Computed values

ordered Hf<sub>0.5</sub>Ti<sub>0.5</sub>NiSn(1 1 0) slab [Pmn2<sub>1</sub>], 11.5 Å thick layer | WC (remark: doubtful: the gap is so narrow that the bands may be crossed or inverted) | calculated smallest direct gap 0.087 eV
Ge<sub>2</sub>SiN<sub>4</sub> [I-42d], gallium atom occupying a germanium lattice site (GaGe), 1/8 substitution | r²SCAN | cell spin magnetic moment 0.999 μ_B | highest spin magnetic moment among all atomic sites 0.109 μ_B
NaAg<sub>3</sub>Ge<sub>2</sub>S<sub>6</sub> [P1] | GGA-PBE | conduction-band effective mass 0.17 m0
orthorhombic dimolybdenum carbide | MACE-MPA-0 (machine-learned potential) | atomic volume 12.4 Å³/atom
HfZrP2Cl2 [Pm], sheet, 1 layer | PET-OMat-S+D3(BJ) (machine-learned potential) | heat of formation -1.13 eV atom⁻¹
InC [P6<sub>3</sub>/mmc] | GGA-PBEsol | electronic density of states near the Fermi level (within about 0.2 eV) 0.443 states/eV per atom | mean Fermi speed 6.155 10⁵ m/s
chalcopyrite ZGP | DFT-LDA | calculated band gap E<sub>g</sub> 1.10 eV [measured: band gap = 2.0 eV (single crystal, absorption edge and electroreflectance)]
K<sub>2</sub>AgTaS<sub>4</sub>(0 1 0) slab [Fddd], 16.9 Å thick layer | LAK (remark: doubtful: it includes the strain energy of another functional's geometry) | γ<sub>surf</sub> 0.25 J/m2
Si<sub>2</sub>Ge<sub>2</sub>H, 2D form, Cl substituted for the outermost H atoms | DFT-LDA | conduction band minimum below the vacuum level 5.56 eV
Al<sub>7</sub>Mo [Pm-3], neutral hydrogen interstitial (H<sub>i</sub>), 32-atom cell, chemical potentials of the pure elements | r²SCAN (remark: doubtful: it includes the strain energy of another functional's geometry) | E<sub>form</sub> 0.07 eV
In<sub>2</sub>Al<sub>2</sub>SiO<sub>8</sub> [C2/m] | PBE+D3 | conduction-band effective mass 0.32 m0
fluorite-type cobalt disilicide(1 1 1) slab, 9.2 Å thick layer | GGA-PBEsol | average distance from each atom to its closest neighbor 2.287 Å | height difference between the highest and lowest nuclei in the film 7.592 Å | min. internuclear distance 2.272 Å